1. tetragonal YPd$_2$BeSi [I4mm, #107]: PBEsol phonon-limited resistivity at 300 K along the best direction 20.66 μΩ cm, ratio of the highest to the lowest resistivity by direction 1.59, phonon-limited resistivity at 77 K by Ziman's formula 3.82 μΩ cm, rise of the phonon-limited resistivity with temperature at 300 K 0.385 % per K, Drude lifetime of the electrons at 300 K 10.4 fs, plasma energy in PBEsol 4.15 eV
2. trigonal Al$_2$CF$_2$ [P$\bar{3}$m1, #164]: HSE06 calculated band gap 2.19 eV
3. rhombohedral Os$_2$CuBe$_7$Si$_2$ [R3m, #160]: r2SCAN density 8.27 g/cm³, cohesive energy 4.91 eV/atom, states at Fermi level 0.241 per eV per atom
4. rhombohedral NiMnF$_6$ [R$\bar{3}$, #148]: r2SCAN energy of formation -2.53 eV per atom
5. orthorhombic ZnBeGe$_2$O$_6$ [C222, #21]: r2SCAN density 3.80 g/cm³, energy above competing phases 91 meV/atom, cohesive energy 4.95 eV/atom
6. cubic NiHg [Pm$\bar{3}$m, #221]: linear response in PBEsol electron-phonon coupling λ 0.20
7. cubic Na$_{12}$BeTe$_3$F$_8$ [I$\bar{4}$3m, #217]: a learned potential, on a structure that the potential relaxed and DFT didn't volume by a learned potential, on a structure that it relaxed and DFT didn't 17.12 Å³ per atom, formation energy by a learned potential, on a structure that it relaxed and DFT didn't -2.357 eV per atom, energy above rivals by a learned potential, on a structure that it relaxed and DFT didn't 13 meV per atom
8. monoclinic LiMg$_4$AlP$_4$ [C2/m, #12], gap: HSE06, wavelength: 589, thickness: 500: r2SCAN with independent particles and HSE06's gap spread of the onset of absorption between polarisations 0.16 eV, absorption coefficient at 589 nm 0.53 per μm, limiting solar efficiency of a film 500 nm thick 12.3 %, electronic permittivity by independent particles 8.19
9. orthorhombic thallium(I) thiocyanate [Pbcm, #57]: r2SCAN+rVV10 energy of formation -0.01 eV per atom [experimental value: formation enthalpy = 6.8 kcal/mol, or 0.0737 eV/atom (single crystal, 298 K)]
10. tetragonal cobalt monosulfide [P4/nmm, #129]: PBEsol volume 15.3 Å³ per atom [experimental value: CoS (P63/mmc): volume = 12.66 Å³/atom (diffraction)]
11. Ba2CaLaBi3 [P213]: r2SCAN net moment 0.00 μB per atom
12. C1b MnNiSb: phonons alone in PBEsol, with the spins held in order, at 300 K phonon-limited resistivity at 300 K 9.19 μΩ cm, phonon-limited mean free path of electrons at 300 K 17.0 nm [experimental value: resistivity = 23 μΩ cm (295 K)]
13. monoclinic ScSbO$_4$ [P2/c, #13]: r2SCAN mean electron mass 0.59 electron masses
14. hexagonal Cs$_2$Y$_2$W$_3$O$_{13}$ [P6$_3$/mmc, #194]: r2SCAN volume 20.8 Å³ per atom
15. monoclinic FeNiP$_4$ [Pc, #7]: r2SCAN density 5.00 g/cm³, cohesive energy 4.22 eV/atom
16. trigonal ZnSb$_2$Po$_2$I$_4$ [P3m1, #156]: HSE06+D3 calculated least direct gap 0.84 eV, density 6.53 g/cm³
17. orthorhombic ZrIBr [Pnma, #62]: rev-vdW-DF2 calculated band gap 0.38 eV
18. rhombohedral Ni$_4$P$_5$S$_3$ [R3, #146]: r2SCAN density 4.82 g/cm³, energy above competing phases 38 meV/atom, cohesive energy 4.11 eV/atom, states at Fermi level 0.44 per eV per atom
19. B2 CaCd [Pm-3m]: PBEsol ratio of the highest to the lowest resistivity by direction 1.00, phonon-limited resistivity at 300 K along the best direction 11.08 μΩ cm, resistivity at 300 K of a square wire 8 nm wide 18.3 μΩ cm, Drude lifetime of the electrons at 300 K 11.7 fs, plasma energy in PBEsol 6.15 eV, phonon-limited resistivity at 77 K by Ziman's formula 2.39 μΩ cm
20. hexagonal BaSrGe$_6$ [P$\bar{6}$m2, #187]: r2SCAN density 5.51 g/cm³, energy above competing phases 115 meV/atom, cohesive energy 3.72 eV/atom, states at Fermi level 0.34 per eV per atom
21. orthorhombic Li$_2$PdPtH$_2$ [Pmmm, #47]: PBEsol resistivity at 300 K of a square wire 8 nm wide, with spin-orbit coupling 6.4 μΩ cm
22. ZrPdSn [F-43m]: r2SCAN energy of formation -0.86 eV per atom
23. orthorhombic scandium oxide chloride [Pmmn, #59]: r2SCAN+rVV10 with independent particles and HSE06's gap, where absorption reaches 1 per μm photon energy at which absorption reaches 1 per μm 6.08 eV
24. tetragonal SrCu$_2$P$_4$ [I4/mmm, #139]: PBE density 4.26 g/cm³, energy above competing phases 79 meV/atom, cohesive energy 3.62 eV/atom, states at Fermi level 0.28 per eV per atom